potassium lanthanum titanium oxide KLaTi2O6 (space group Amm2), +2% uniaxial strain along [100] by PET-OMAD-S (machine-learned potential) -> average volume per atom 12.1 Å^3/atom
AlF3 (space group Pm-3m) by WC -> average volume per atom 11.9 Å^3/atom [experimental value: AlF3 (R-3c): volume 10.92 Å³/atom (diffraction)]